Calculated properties

- TaCoGe in Pnma: PBEsol calculated band gap 0.0 eV
- Ba2LaPt in P4/nmm, gap: HSE06, wavelength: 248, period: 100, width: 30, height: 150: r²SCAN, with independent particles real part of the film's complex refractive index at 248 nm 1.07, extinction coefficient κ of the film at a wavelength of 248 nm 1.65
- MnTaO$_{4}$ in P-1: Boltzmann equation in r²SCAN (remark: without scattering by spins) κ$_{L}$ anisotropy (max/min) at 300 K from the r²SCAN phonon BTE 2.11, worst-direction phonon thermal conductivity k$_{ph}$ at 300 K (Boltzmann transport, r2SCAN) 5.13 W/(m·K), directionally averaged lattice thermal conductivity κ$_{L}$ at 300 K from the r2SCAN phonon BTE 8.18 W/(m·K)
- RbSm3F10 in Fm-3m: r2SCAN volume per atom 15 Å^3/atom [observed: volume 14.89 Å³/atom (293 K, diffraction)]
- LaBi2O4Cl in P4/mmm: HSE06 magnetic moment 0.0 μB per atom
- Hf4PdCu in Cmmm: r2SCAN theoretical density 12.90 g/cm^3, energy above the convex hull of competing phases 6 meV atom⁻¹, cohesion energy 5.90 eV/atom, density of states at the Fermi level 0.61 per eV per atom
- zinc-blende InAs in F-43m: r2SCAN shear elastic modulus 29 GPa, Young's modulus of elasticity 74 GPa [observed: shear modulus 28 GPa, Young's modulus 74 GPa]
- Al2GeTe in I-42d: r2SCAN r2SCAN electronic dielectric constant 10.07
- inverse spinel Zn$_{2}$SnO$_{4}$ in Imma: MPB, on r²SCAN with the gap of HSE06 lower wavelength bound of a waveguide's anomalous-dispersion regime 671 nm
- CuCd$_{2}$InSe$_{4}$ in I-42m: r2SCAN max. principal κ$_{L}$ (300 K, BTE, r2SCAN) 6.02 W/(m·K)
- orthorhombic Sb2Se3 in Pnma, (201) surface: r²SCAN+rVV10 surface formation energy 0.3 J/m^2
- Rb$_{4}$NaTa$_{5}$O$_{15}$ in Pm: r²SCAN with spin-orbit coupling r2SCAN Rashba fraction of the CBM spin texture 63 %, uniaxial spin fraction at the CB edge (r2SCAN) 81 %, overall uniaxial spin fraction at the conduction band minimum in r²SCAN 81 %, valley splitting energy at the top of the valence band with the r2SCAN meta-GGA 0.000 meV
- SrIr$_{2}$Si$_{2}$ in I4/mmm: Meep, on r²SCAN image contrast of the mask's dense lines 98.0 %, mask's best-focus shift between two pitches 5.7 nm
- KBrF4 in I4/mcm, (112) surface: r²SCAN+rVV10 surface formation energy 0.3 J/m^2
- defect chalcopyrite CdGa$_{2}$Se$_{4}$: PBEsol, with HSE06's band energies weighted hole mobility μ(m*$_{DOS}$/m$_{e}$)^(3/2) 26 cm2/V·s, μ$_{h}$ ⊥ c (tetragonal, trigonal or hexagonal) 52 cm2/V·s
- Co$_{5}$Ge in Cmmm: r2SCAN ΔH$_{f}$ 0.0 eV/atom
- RbLiMoO4 in Cc: r²SCAN+rVV10 ΔH$_{f}$ -2.3 eV/atom
- zinc-blende BePo, temperature: 600, bands: hse06, carriers: holes, doping: 19: perturbation theory (r²SCAN) electronic dielectric constant supplied to AMSET 8.4
- Hf$_{3}$Ge in P4$_{2}$/n: r2SCAN spectral width of the hyperbolic region 0.00 eV, chroma 5, lightness L* 76, a* (redness/greenness) 1, colour coordinate b* 5, minimum plasma frequency over polarization directions 1.28 eV
- CaHgSi$_{2}$P$_{4}$ in I-4: r²SCANh calculated band gap 1.2 eV
- Ni7Ir in Fm-3m: PBEsol ΔH$_{f}$ 0.0 eV/atom
- CaAg$_{6}$Al$_{6}$ in Immm: r2SCAN volume per atom 18 Å^3/atom
- LaTaO4 in Cmc21, carriers: electrons: HSE06 smallest direct gap between the first and second conduction bands near the band edge (HSE06, no spin-orbit coupling, up to 5 eV) 0.00 eV
- AlZr$_{3}$N$_{2}$ in P6$_{3}$/mmc: r2SCAN superconducting gap variation over the Fermi surface (r2SCAN) 33 %, coherence length ξ of the defect-free superconductor calculated with the r2SCAN functional 217 nm, defect-free London length λ$_{L}$ with the r2SCAN functional 88 nm, electron–phonon coupling constant times mean square phonon energy in r2SCAN 604 meV², r2SCAN logarithmically averaged phonon energy ħω_log 27.8 meV, clean-limit depairing current density 6 MA/cm²
- orthorhombic BiCrO$_{3}$, gap: HSE06, wavelength: 193, period: 100, width: 30, height: 225: Meep, on r²SCAN+U with the gap of HSE06 wire-grid polarizer extinction ratio at 193 nm 45.5 dB, wire-grid transmission for the passed polarisation at 193 nm 12 %
- La2Pt4ZnSi3 in P-4m2, (102) surface: r2SCAN surface formation energy 1.3 J/m^2
- TlAgCdTe$_{3}$ in Cm: r²SCAN+rVV10 Λ at κ$_{cum}$/κ$_{L}$ = 0.5 (r2SCAN phonon BTE, 300 K) 61.5 nm, 4ph scattering rate Γ$_{4ph}$ normalised by the total rate for heat-carrying modes at 300 K (BTE with r2SCAN force constants) 36.1 %
- Na$_{2}$Y$_{2}$O(BO$_{3}$)$_{2}$ in P2$_{1}$/c: r2SCAN ΔH$_{f}$ -3.0 eV/atom
- LiNb$_{10}$O$_{18}$ in P2$_{1}$/c: r2SCAN shear elastic modulus 85 GPa, Young's modulus of elasticity 219 GPa
- Ba$_{3}$AlAs$_{3}$ in Cmce: DD-r²SCANH with spin-orbit coupling E$_{g}$^dir − E$_{g}$ (DD-r2SCANH) 0.02 eV
- Cu2InGaS4 in I-42m: Boltzmann equation in r²SCAN relative coherence contribution to the lattice thermal conductivity at 300 K (BTE, r2SCAN) 1.52 %, κ$_{L}$ anisotropy (max/min) at 300 K from the r²SCAN phonon BTE 1.23, worst-direction phonon thermal conductivity k$_{ph}$ at 300 K (Boltzmann transport, r2SCAN) 7.17 W/(m·K), r2SCAN BTE mode-averaged phonon linewidth normalized by frequency at 300 K 2.20 %, directionally averaged lattice thermal conductivity κ$_{L}$ at 300 K from the r2SCAN phonon BTE 8.26 W/(m·K)
- AgCu$_{2}$TaSe$_{4}$ in P-42m: r²SCAN+rVV10 max. principal κ$_{L}$ (300 K, BTE, r2SCAN) 4.55 W/(m·K)